Calculations on indium sulfide (I41md, no. 109) with AM05 yield an average volume per atom of 31.0 Å3/atom. Measurements on In2S3 (R-3c) find a volume of 21.83 Å³/atom (diffraction).

Calculations on CdSc2InN (P4/mmm, no. 123) with LDA yield an average volume per atom of 17.2 Å3/atom.

With PBEsol, we obtain for MgRh2In (Fm-3m, no. 225) (remark: without LO-TO splitting) a highest optical phonon frequency at Γ of 286 cm⁻¹.

With PET-OMAD-S (machine-learned potential), we obtain for ZrWGeSi3 (P4mm, no. 99) a c44 of 136.6 GPa, a ν_VRH of 0.224, a longitudinal wave speed cL in a polycrystal of 6.134 km s⁻¹, a polycrystalline transverse sound velocity of 3.656 km s⁻¹ and a Debye characteristic temperature from elastic data of 487.6 K.

With HSE06+BSE, we obtain for TiGeO4 (I-4m2, no. 119) (-3% (001) biaxial strain) a binding energy of the lowest zero-momentum exciton of 0.438 eV, a lowest bright exciton energy of 4.003 eV and a refractive index n at 589 nm with electron-hole interaction of 2.300.

With PBEsol, we obtain for Li3Lu2ScSe6 (P-31m) a Debye characteristic temperature from elastic data of 277.5 K.

With BEEF-vdW, we obtain for La6Te4SO (C2/m, no. 12) a D(E) averaged from about 0.4 eV below to about 0.4 eV above EF of 0.731 states/eV per atom and a mixing enthalpy with respect to P-3m1 La3Te2S and P-3m1 La3Te2O of 10.59 meV per atom.

Calculations on Li2HgBr4 (P-42m, no. 111) with PBEsol yield an average volume per atom of 28.3 Å3/atom.

Calculations on ZrTiNSe (R3m, no. 160) with PET-OMat-S (machine-learned potential) yield a lowest optical phonon frequency at Γ (imaginary shown as negative) of 163.1 cm⁻¹.

With r²SCANh, we obtain for Li2MgCdBiSb (Pmm2, no. 25) ([001], [100] shear strain component = +3.6%) a calculated bandgap energy of 1.16 eV.

Calculations on Al2InGa2As5 (Cm, no. 8) (-2.4% (010) biaxial strain) with r2SCAN yield a lowest optical phonon frequency at Γ (imaginary shown as negative) of 56.03 cm⁻¹.

Calculations on NbMo (Imma, no. 74) with MACE-MPA-0 (machine-learned potential) yield a lowest optical phonon frequency at Γ (imaginary shown as negative) of 170.1 cm⁻¹.